First-principles data

[hybrid DFT (HSE06)] monoclinic palladium chromium selenide (PdCrSe₄) in P2/m, collinear AFM, moments changing sign from one (001) plane to the next: net magnetization = 0.00 μB per atom
[DFT (r2SCAN)] Ni5Cu7 in P3m1, at 1.5 GPa: net magnetization = 0.19 μB per atom
[DFT-PBEsol] cubic iron germanide (Fe₁₃Ge₃) in Pm3̄m: net magnetization = 1.54 μB per atom
[HSE03] tetragonal Co-Ni compound Co₃Ni₂ in P4/mmm, (110) biaxial strain, ε_∥ = +2.25%, ε_⊥ = 0: net magnetization = 1.43 μB per atom; vs measured: unstrained Co0.6Ni0.4 (alloy, Fm-3m): saturation moment per atom = 1.33 μB
[DFT-PBEsol] BaMnFeP2O8 in R3 (remark: not the ground state; doubtful: two programs disagree under PBEsol): net magnetization = 0.69 μB per atom
[hybrid DFT (HSE06)] monoclinic calcium iron nickel carbide (Ca₄FeNi₂C₅) in C2/m, biaxially strained by +3% in the (001) plane (remark: not the ground state): net magnetization = 0.25 μB per atom
[AM05] tetragonal Mn-V-Pt-Ni compound Mn₂V₃Pt₂Ni₃ in P4/mmm: net magnetization = 0.72 μB per atom
[hybrid DFT (HSE06)] orthorhombic Mn-Pt-Co-Ni compound MnPt₄CoNi₃ in Imm2, biaxially strained by +3% in the (001) plane: net magnetization = 1.15 μB per atom
[DFT (r2SCAN)] orthorhombic Co-Ni compound Co₄Ni in Immm, (100) biaxial strain, ε_∥ = +1.6%, ε_⊥ = 0: net magnetization = 1.62 μB per atom
[DFT-PBEsol] orthorhombic Mn-Ga compound Mn₅Ga in Cmmm: net magnetization = 0.56 μB per atom
[DFT (r2SCAN)] trigonal Co-Pt-Ni compound Co₆PtNi₂ in P3̄m1: net magnetization = 1.40 μB per atom
[DFT (r2SCAN)] monoclinic Ti-Mn-Au compound TiMnAu₆ in C2/m: net magnetization = 0.61 μB per atom
[PBEsol+SOC] trigonal Ho₂CN₂O₂ in P3̄m1, external pressure of 20 GPa: net magnetization = 1.11 μB per atom
[GAM] Co2NiGa in P4/mmm: net magnetization = 0.84 μB per atom
[DFT-PBEsol] monoclinic CuZnP₂O₇ in C2/m (remark: not the ground state): net magnetization = 0.09 μB per atom
[DFT-PBEsol] spinel CdCr2Se4 in Fd-3m: net magnetization = 0.86 μB per atom; vs measured: saturation moment per atom = 0.8443 μB (single crystal, 4.5 K, dc saturation magnetization at 60 kOe)
[DFT (r2SCAN)] tetragonal Zr-Fe-In compound ZrFe₂In in P4/mmm (remark: doubtful: it relaxed to a cell whose proportions differ from the given one's by over 8%): net magnetization = 1.09 μB per atom
[DFT-PBEsol] tetragonal erbium platinum antimonide (ErPtSb) in P4₂/mmc: net magnetization = 0.85 μB per atom
[DFT (r2SCAN)] CuMoO₄-III in P1̄, biaxially strained by +2% in the (001) plane: net magnetization = 0.17 μB per atom
[optB88-vdW] orthorhombic MnGe₂SeTe₂ in Immm (remark: not the ground state): net magnetization = 0.83 μB per atom
[vdW-DF-cx] Mn2CoZnC in P4/mmm: net magnetization = 0.91 μB per atom
[DFT (r2SCAN)] FeTl2 in I41/amd: net magnetization = 0.88 μB per atom
[DFT-PBEsol] tetragonal chromium copper zinc nitride (CrCu₂ZnN) in P4/mmm: net magnetization = 0.25 μB per atom
[hybrid DFT (HSE06)] rhombohedral strontium nickel oxide (SrNi₄O₈) in R3̄m: net magnetization = 0.15 μB per atom
[DFT (r2SCAN)] trigonal Mn-Co-Ga compound MnCo₃Ga₂ in P3̄m1, uniaxially strained by -1.2% along [11̄00]: net magnetization = 0.82 μB per atom
[DFT (r2SCAN)] orthorhombic Fe-Co-Ni-Pt compound FeCo₂Ni₂Pt in Amm2, Amm2 atomic arrangement with 71% mixed pairs: net magnetization = 1.41 μB per atom
[HISS] orthorhombic La-Y-Mn-Sn compound La₂YMn₄Sn₄ in Immm, external pressure of 6 GPa (remark: not the ground state): net magnetization = 1.58 μB per atom
[N12] tetragonal Sc-Zr-Co compound Sc₂ZrCo₃ in P4/mmm (remark: doubtful): net magnetization = 0.11 μB per atom
[HISS] cubic Fe-Co-Pb compound FeCo₂Pb in Fm3̄m: net magnetization = 1.75 μB per atom
[HISS] HfZr2VTe8 in P2/m: net magnetization = 0.17 μB per atom
[DFT-PBE] tetragonal BaFe₂As₂: net magnetization = 0.00 μB per atom
[DFT-PBEsol] tetragonal rubidium copper chromium telluride (RbCuCrTe₂) in I4̄m2: net magnetization = 0.80 μB per atom